Calculated properties

compound  space group  case  functional  remark  result  observed
cubic CuPF6  Fm-3m, no. 225  -  optB88-vdW  -  atomic volume 14.5 Å3/atom  -
orthorhombic Ni3O4  Cmmm, no. 65  -  GAM  not the ground state; doubtful  density of states within about 0.4 eV of the Fermi energy 0.831 states/eV per atom  -
In3N2As  I-4m2  -  DFT-PBEsol  doubtful  resistivity ρ at 300 K 133.1 μΩ·cm  -
tetragonal FeAl3  P42/mnm, no. 136  -  r2SCAN+rVV10  -  atomic volume 15.2 Å3/atom  -
GaAlN2  P4/nmm  +1.5% shear strain between [110] and [001]  PET-MAD-S 1.6 (machine-learned potential)  -  κl,avg (300 K) 13.93 W/(m·K); κL perpendicular to c at 300 K 15.18 W/(m·K); c-axis lattice thermal conductivity at 300 K 11.43 W/(m·K); average lattice thermal conductivity of the isotopically pure crystal at 300 K 14.00 W/(m·K)  -
orthorhombic CrP  Cmcm, no. 63  -  RPA@r2SCAN  -  enthalpy of formation -0.23 eV/atom  CrP (Pnma): formation enthalpy -124.2 kJ/mol (298.15 K, chemical vapour transport equilibria)
monoclinic CsRbLi4Br6  C2/m, no. 12  -  PET-MAD-S 1.6 (machine-learned potential)  -  compression modulus 21 GPa  -
monoclinic ZrTiTe4  P2/m, no. 10  +2.4% biaxial strain in the (100) plane  rVV10  without LO-TO splitting  maximum zone-center phonon frequency (no LO-TO splitting) 218 1/cm  -
Ba2Sr3Pd  Immm  -2.4% biaxial strain in the (001) plane, other dimensions held  r2SCAN+SOC  -  density of states within about 0.2 eV of the Fermi energy 0.851 states/eV per atom; E(ε) − E(0) 6.727 meV per atom; average in-plane normal stress (+ tensile, − compressive) -0.939 GPa  -
CaPb4S5  Immm  -  PET-OMAD-S (machine-learned potential)  without LO-TO splitting  maximum zone-center phonon frequency (no LO-TO splitting) 235 1/cm  -
tetragonal Be4Se3S  I4mm, no. 107  -  r2SCAN+D3(BJ)  -  atomic volume 17.8 Å3/atom  -
ScZrCoZn  P4mm  -  PET-OMat-S (machine-learned potential)  -  min. optical phonon freq. at Γ (imag. as negative) 121.7 1/cm  -
orthorhombic InAl2P2As  Imm2, no. 44  -  PET-OMat-S+D3(BJ) (machine-learned potential)  -  min. optical phonon freq. at Γ (imag. as negative) 75.01 1/cm; κl,avg (300 K) 23.41 W/(m·K); average lattice thermal conductivity of the isotopically pure crystal at 300 K 23.44 W/(m·K)  -
Zr2Ti2Pd3PtSi4  Fmm2  -  DFT-r2SCAN  -  enthalpy of formation -0.84 eV/atom  -
tetragonal AgPdAu6  I4/mmm, no. 139  -  DFT-HSE06  -  atomic volume 17.2 Å3/atom  -
tetragonal MgSc2Zr  P4/mmm, no. 123  -  DFT (LDA)  without LO-TO splitting  maximum zone-center phonon frequency (no LO-TO splitting) 248 1/cm  -